Simulation summary

IrAl2 (Cmcm, No. 63) | PBEsol | mean density of states in a window of roughly ±0.4 eV centred on E_F 0.223 states/eV per atom
Ga3PSb2 (P3m1) | LDA | mean density of states in a window of roughly ±0.4 eV centred on E_F 0.059 states/eV per atom
La3AlO (Pm-3m), neutral La vacancy, 40-atom cell | LDA | mean density of states in a window of roughly ±0.4 eV centred on E_F 0.608 states/eV per atom
Zr2Cu (I4/mmm, No. 139), (110) face, 11.3 Å film | PBEsol | E_surf 1.91 J/m²
BaPdGe (P2_13, No. 198), (001) face, 13.5 Å film | r2SCAN+D3(BJ) | mean density of states in a window of roughly ±0.2 eV centred on E_F 0.485 states/eV per atom
B2 cobalt aluminide, Hf_Al center, 1 in 16 | LDA | mean density of states in a window of roughly ±0.4 eV centred on E_F 0.551 states/eV per atom
double perovskite Ca2CoTeO6, Sr_Ca center, 1 in 8 | r2SCAN | energy of substitution 0.28 eV
Nb2Co3Al (P6_3/mmc, No. 194) | MACE-MPA-0 (machine-learned potential) | enthalpy of formation -0.33 eV atom⁻¹
PbSnS2 (P-1, No. 2), Au_Sn center, 1 in 8 | PBEsol (remark: doubtful) | energy of substitution 1.32 eV
Cr2Ti2NbN5 (I4mm), neutral Cr vacancy (site 2 of 2), 50-atom cell | HSE06 (remark: not the ground state) | max. atomic spin moment m_s 2.593 μB
Ga7As6Sb (Imm2, No. 44), Ga_As^× center (site 3 of 3), 28-atom cell | r2SCAN+D4 | calculated E_gap (HOMO-LUMO) 0.000 eV
γ-silicon nitride, Rh_Si center (4-fold site), 16.7% Rh | PBEsol+SOC (remark: doubtful: the moment doesn't fit the electron count, so bands are partly filled on this k-mesh) | M_tot per cell 0.502 μB | max. atomic spin moment m_s 0.310 μB | largest magnitude of the atomic orbital moment μ_L 0.068 μB
MoCo2Pt (I-4m2), (100) surface, 7.3 Å film | r2SCAN | work function Φ 4.73 eV
NbAu2 (P6/mmm, No. 191), Na_Nb center, 1 in 9 | r2SCAN+SOC (remark: doubtful: it includes the strain energy of another functional's geometry) | energy of substitution 0.53 eV
CoGaGe (P4/nmm, No. 129), (100) face, 3.9 Å film | LDA (remark: doubtful) | net magnetization 0.00 μB/atom
Sr4SnS5 (I4/m) | SCAN | E_onset (α = 10 μm⁻¹) 1.799 eV | refractive index at a wavelength of 193 nm 1.866 | imaginary part of the refractive index at 193 nm 1.206
ZrTiSi (I4/mmm) | PBEsol+DMFT | maximum long-time d-shell magnetic moment in the paramagnetic phase 0.306 μB | largest instantaneous d-shell moment m_inst 1.659 μB | QP mass enhancement 1.226
Pt2Al3, (11-20) film, about 8 Å thick, with Ge for the outermost Al | r2SCAN | calculated band gap E_g 0.00 eV
LaZrGe (P4/nmm, No. 129), Zr_La^× center, 24-atom cell | HSE06 | mean density of states in a window of roughly ±0.4 eV centred on E_F 0.833 states/eV per atom
Hf6Fe5Rh (C2/m, No. 12), Co_Fe center (site 2 of 3), 1 in 10 | vdW-DF-C09 | mean density of states in a window of roughly ±0.4 eV centred on E_F 0.667 states/eV per atom | electron spin polarization in an energy window around E_F 21.78 % | M_tot per cell 2.812 μB | max. atomic spin moment m_s 0.805 μB
Zn3Ta2O8 (C2/c, No. 15), Co_Zn center (site 1 of 2), 1 in 6 | r2SCAN | calculated maximum gap around the Fermi energy 2.184 eV | calculated E_gap (HOMO-LUMO) 2.184 eV [measured: undoped Zn3Ta2O8 (C2/c): band gap = 4.5 eV (powder, UV-Vis diffuse reflectance)]
Ca2PtNi3 (R-3m), neutral C interstitial, 24-atom cell | MS2 | mean density of states in a window of roughly ±0.4 eV centred on E_F 0.670 states/eV per atom
orthorhombic MgGeN2 (Pna21), Ir substituting for Ge, 1 in 8 | PBEsol | M_tot per cell 1 μB | max. atomic spin moment m_s 0.442 μB
La6Co2N (C2/m, No. 12) | PBEsol (remark: without LO-TO splitting) | highest-frequency Γ mode without LO–TO splitting 366 cm-1
Rb2Zn2OS2 (C2/m, No. 12) | GW (G₀W₀@r2SCAN) | calculated maximum gap around the Fermi energy 3.854 eV | calculated E_gap (HOMO-LUMO) 3.854 eV
Zr3Pt4Si4 (C2/m, No. 12), Bi_Si center (next to 6 Pt and 3 Zr), 1 in 12 | r2SCAN+SOC | mean density of states in a window of roughly ±0.4 eV centred on E_F 0.357 states/eV per atom
Sc5Cu5O13 (P1, No. 1) | r2SCAN+D3(BJ)-ATM | max. atomic spin moment m_s 0.594 μB
Ga6PAs4Sb (Pmm2, No. 25), Si_As center (site 3 of 4), 1 in 8 | LDA (remark: doubtful: it includes the strain energy of another functional's geometry) | energy of substitution 1.27 eV
La5ZrZn6Sn6 (P-31m, No. 162), middle pair | r2SCAN | a 7.848 Å | cell length c 17.00 Å | shortest Zr···Zr pair distance d_min 4.531 Å
Na2TlAs (P21/m), (010) surface, 9.1 Å film | PBEsol | E_vac − E_VBM 3.24 eV
Sb4Se3Te3, nanosheet | r2SCAN+D3(BJ) (remark: doubtful) | E_vac − E_VBM 5.33 eV
AgSnBi (R-3m, No. 166), Ag_i^× center, 24-atom cell | r2SCAN | mean density of states in a window of roughly ±0.4 eV centred on E_F 0.280 states/eV per atom